Computed values

Within PBE+D3(BJ), WPtS4 (C2/m, no. 12) (pressure: 3 GPa) is found to have a theoretical band gap of 0.33 eV. ordered CdS0.5Se0.5 (R3m, no. 160) was studied in PBE0@PBE, where its theoretical band gap equals 2.30 eV. Within GGA-PBE, BaGaBO3F2 (P63/m, no. 176) is found to have a theoretical band gap of 5.37 eV. Within GGA-PBE, WZrS2Te2 (P-6m2, no. 187) (same cell size and shape as WReS2Te2) is found to have a theoretical band gap of 0.00 eV. Within PBE+D3(BJ), ordered W0.75Mo0.25SeTe (Pmm2, no. 25) (-3% [001] uniaxial strain) is found to have a theoretical band gap of 0.66 eV. ordered Sn1.5Ge1.5N4 (C2, no. 5) was studied in GGA-PBE, where its theoretical band gap equals 0.40 eV. Within B3LYP, La2YLuO6 (Pm) (on the lattice of La2YScO6) is found to have a theoretical band gap of 5.01 eV. double perovskite Cs2NaInCl6 (ε_biax = -0.8% in the (001) plane) was studied in HSE06@PBE, where its theoretical band gap equals 4.57 eV. When unstrained Cs2NaInCl6 (Fm-3m) is measured, the optical gap is 4.9 eV (powder, UV-vis absorption). Within WC, CuRhAl (Pmmm, no. 47) is found to have a theoretical band gap of 0.00 eV. wurtzite ZnO (P63mc) (+1.5% shear strain between [11-20] and [0001]) was studied in HSE06@PBE, where its theoretical band gap equals 2.65 eV. Experimentally, unstrained ZnO (wurtzite, P63mc) has a band gap of 3.2 eV. t-HfO2 was studied in HSE, where its theoretical band gap equals 6.33 eV. In the lab, HfO2 (monoclinic, P21/c) shows a band gap of 5.7 eV. ordered Hf0.25Zr0.75O2 (P-4m2, no. 115) (ε_biax = +0.75% in the (100) plane) was studied in GW (G0W0 from PBEsol), where its theoretical band gap equals 5.76 eV. TaNbO5 (I4mm) was studied in GGA-PBE, where its theoretical band gap equals 1.38 eV. Within GGA-PBE, lautite (CuAsS) (Pnma, no. 62) (ε_biax = +1% in the (001) plane) is found to have a theoretical band gap of 0.00 eV. Within HSE06@PBE, ordered In0.75Ga0.25P0.75As0.25 (Pmm2, no. 25) (+2.4% (001) biaxial strain, out-of-plane dimension fixed) is found to have a theoretical band gap of 0.90 eV. Within HSE06@PBE, ilmenite ZnSnO3 is found to have a theoretical band gap of 2.97 eV. In the lab, it shows an optical gap of 3.7 eV (at an unstated temperature, by optical absorption).